| Compound | Space group | System | Functional | Result | experiment |
|---|---|---|---|---|---|
| anti-K2NiF4-type Ca4As2O | - | - | PBEsol | volume per atom 22 Å³ per atom | - |
| NbTeSe | - | sheet | PBE | DOS within ~0.2 eV of EF 1.044 states/eV per atom; mean 2D Young's modulus 69.11 N/m | - |
| PdNi3 | P4/mmm | ε_[110] = -1.2%, uniaxial | revPBE | total magnetic moment per atom 0.6 μB/atom | unstrained Ni0.75Pd0.25 (alloy, Fm-3m): saturation moment per atom = 0.59 μB |
| RhCo3 | Cmmm | (010) in-plane biaxial strain of +1.6% | revPBE | DOS within ~0.2 eV of EF 1.289 states/eV per atom; spin polarisation near the Fermi level -61.05 %; max. atomic spin moment ms 1.846 Bohr magnetons | - |
| Hf4Al2CN | P-3m1 | (0001) in-plane biaxial strain of +1.5% | PBEsol | strain component in the direction normal to (0001) -1.144 % | - |
| beta-ZnP2O6 | - | (001) in-plane biaxial strain of +2% | HSEsol | calculated band gap 6.7 eV | - |
| NbSiCSn | P3m1 | - | r2SCAN | density of states at the Fermi level 0.963 states/eV per atom | - |
| Zn2TiSnO6 | R3 | - | PBE | calculated direct gap Eg,dir 2.738 eV | - |